With MACE-MPA-0 (machine-learned potential), we obtain for AuCuSn2 (Pnnm, No. 58) a volume per atom of 21.7 Å3/atom.

Experimentally, K2PtS2 (Immm) has a volume of 23.82 Å³/atom (diffraction). With PET-OMat-S (machine-learned potential), we obtain for K2PtS2 (Immm, No. 71) a volume per atom of 25.0 Å3/atom.

Calculations on CHfNTi (R3m, No. 160) with DFT-PBEsol yield a volume per atom of 10.7 Å3/atom.

Calculations on AgCuILiS3Te (P1, No. 1) with SevenNet-0 (machine-learned potential) yield a volume per atom of 24.9 Å3/atom.

Calculations on MoS3Se3W2 (Cm, No. 8) with vdW-DF2 yield a volume per atom of 22.2 Å3/atom.

Calculations on L11 CuNi (R-3m, No. 166) with CHGNet 0.3.0 (machine-learned potential) yield a volume per atom of 11.2 Å3/atom.

Calculations on hafnium titanate (I-4m2, No. 119) with DFT-PBE yield a volume per atom of 13.1 Å3/atom.

With MACE-MPA-0 (machine-learned potential), we obtain for HfSi2N4 (P21/m) a volume per atom of 12.3 Å3/atom.